Simulation summary

W2MoO9 (No. 65), (001) biaxial strain, ε∥ = +1.6%, ε⊥ = 0 | PW91 | ΔE vs. the undeformed cell: 10.46 meV/atom | avg. in-plane stress (+ = tension): 6.627 GPa
InSbSTe2 (No. 160) | PBE+D3(BJ) | softest optical mode frequency at q = 0 (negative if unstable): 40.80 1/cm
Ge3Si2C (P3m1), +2% biaxial strain in the (11-20) plane | LDA | N(E) within ~0.2 eV of EF: 0.096 states/eV per atom
SnPtSe4, isolated sheet | LDA | EA: 4.88 eV
Sn3Si (P-4m2), +1.6% uniaxial strain along [110] | r²SCAN | lattice parameter a: 4.462 Å | length of lattice vector c: 6.286 Å | density: 5.098 g/cm³ | mean nearest-neighbour distance: 2.694 Å | smallest first-neighbour distance of silicon: 2.656 Å | longest Si–X distance (X = first-shell neighbor): 2.656 Å
CuSbCl2I2 (No. 156), at 3 GPa | PBE+D3+U | computed energy gap: 0.00 eV
MgZn3Te4 (Amm2) | r²SCAN | computed energy gap: 1.79 eV [experiment: MgZn3Te4 (alloy, F-43m): band gap = 2.4 eV (UV-vis-NIR transmittance)]
pyrochlore Lu2Zr2O7 (No. 227) | PBEsol | softest optical mode frequency at q = 0 (negative if unstable): 27.71 1/cm
Mn6IrPt (P-6m2) | r²SCAN | volume per atom: 11.5 Å^3/atom
L12 FeNi3 (Pm-3m) | PBE | c12: 153.4 GPa | c44: 128.0 GPa | highest spin moment of any atom: 2.897 μ_B | νH: 0.290 | longitudinal wave velocity of the polycrystalline aggregate: 6.083 km s⁻¹ | vt (polycrystal): 3.311 km s⁻¹ [experiment: C12 = 153.8 GPa (rectangular parallelepiped resonance), C44 = 124 GPa (298 K), ordered moment = 3 μB (for Fe, ordered alloy, approximate value, neutron scattering)]
brookite titania (No. 61), -1% [010] uniaxial strain | SevenNet-l3i5 (machine-learned potential) | ΔE vs. the undeformed cell: 0.560 meV/atom | stress along the uniaxial loading direction (positive for tension): -1.638 GPa
NbW2MoSe8 (Pmm2), -2.4% uniaxial strain along [001] | PBE+D3(BJ) | volume per atom: 19.7 Å^3/atom
Hf3GeO8 (Cmmm), at 6 GPa | HSE06@PBE | computed smallest valence-to-conduction band gap at the same k-point: 2.955 eV
FeCuZnAl (P4mm), at 8 GPa | PW91 | N(E) within ~0.2 eV of EF: 0.533 states/eV per atom | Fermi velocity averaged over the Fermi surface: 3.578 10⁵ m/s | degree of spin polarisation around EF: -29.76 % | highest spin moment of any atom: 1.942 μ_B
In3Ga2AlP6 (P3m1), +2.4% biaxial strain in the (0001) plane, other dimensions held | HSE06@PBE | computed energy gap: 1.31 eV
hcp strontium (No. 194) | PBE | softest optical mode frequency at q = 0 (negative if unstable): 41.20 1/cm